Calculated properties

* anticotunnite Li2O, +1.2% (001) biaxial strain: vdW-DF2 calculated band-gap energy 5.1 eV [measured: unstrained Li2O (Fm-3m): band gap 8.0 eV]
* monoclinic GaAlPt4Lu4 (#12): DFT-HSE06 calculated band-gap energy 0.0 eV
* monoclinic CdCu2GeSe3Te (#8): optB86b-vdW calculated band-gap energy 0.0 eV
* triclinic AlBr2I (#2), under 6 GPa: HSE06+D3 calculated band-gap energy 3.5 eV
* Mo2GaC MAX phase (P63/mmc), -2% uniaxial strain along [1-100]: DFT-HSE06 calculated band-gap energy 0.0 eV [measured: unstrained Mo2GaC (MAX phase, P63/mmc): band gap 0 eV (a metal, no gap)]
* trigonal AlAgSe2 (#156), -0.5% (0001) biaxial strain: OFR2 calculated band-gap energy 1.2 eV [measured: unstrained AlAgSe2 (I-42d): band gap 2.5 eV]
* monoclinic ZnMnSr2O2Te2 (#8): r2SCANh calculated band-gap energy 2.7 eV
* Cd5Se3Te2 (Imm2), +1.6% biaxial strain in the (010) plane: DD-r2SCANH+SOC calculated band-gap energy 1.4 eV [measured: CdSe0.6Te0.4 (hexagonal, P63mc): band gap 1.55 eV (film, optical absorption)]
* CsInBr2 (R-3m), +0.75% biaxial strain in the (0001) plane: BLYP calculated band-gap energy 2.8 eV
* Sc2InGaN4 (Cmmm): DFT-HSE06 calculated band-gap energy 1.5 eV
* tetragonal ordered Mg0.4Zn0.6Te (#119), uniaxial strain ε = +0.75% along [110]: DFT-HSE06 calculated band-gap energy 2.5 eV
* rhombohedral HgCaI2 (#166), +4.5% (11-20) biaxial strain: DFT-r2SCAN calculated band-gap energy 3.7 eV
* orthorhombic ordered Sn0.2Ge0.4Si0.4 (#44): DFT (LDA) calculated band-gap energy 0.0 eV
* cubic Tl4SbBi3 (#215): rSCAN calculated band-gap energy 0.0 eV
* rhombohedral BiFeLa3 (#160), +2% (0001) biaxial strain: DFT-HSE06 calculated band-gap energy 0.0 eV
* PdNi4AlP (P4/mmm): WC calculated band-gap energy 0.0 eV